When HP1-SiS2 in P21/c is calculated with r2SCAN+D4, the average volume per atom is 23 Å3/atom. In the lab, SiS2 (I-42d) shows a volume of 21.34 Å³/atom (diffraction). We ran DFT-PBEsol on NaCaP in P4/nmm and found that its average volume per atom is 23 Å3/atom. When ScInAl2N4 in P2/m, #10 is calculated with PET-MAD-S 1.6 (machine-learned potential), the average volume per atom is 10 Å3/atom. When Cu4Si in I4/m, #87 is calculated with optB86b-vdW, the average volume per atom is 12 Å3/atom. When FeSi2 in Fm-3m (+3.6% biaxial strain in the (001) plane) is calculated with MS2, the average volume per atom is 13 Å3/atom. Measurements on unstrained FeSi2 (P4/mmm) find a volume of 12.47 Å³/atom (diffraction). We ran vdW-DF-cx on Ba2Cu3Se5 in Cmmm, #65 and found that its average volume per atom is 27 Å3/atom. When BaMgTe2 in R3m, #160 is calculated with DFT-PBEsol, the average volume per atom is 33 Å3/atom. We ran rVV10 on SiSSe in C2/m, #12 (P = 4 GPa) and found that its average volume per atom is 23 Å3/atom. When TlInSeCl6 in I-4, #82 is calculated with DFT (r2SCAN), the average volume per atom is 27 Å3/atom. When WMo8 in I4/mmm, #139 (+3.6% isotropic strain within the (100) plane) is calculated with EAM (force field), the average volume per atom is 16 Å3/atom. We ran WC on Cd2STe in P3m1, #156 and found that its average volume per atom is 29 Å3/atom. We ran DFT (r2SCAN) on Ta3Al5 in Fmm2, #42 and found that its average volume per atom is 17 Å3/atom.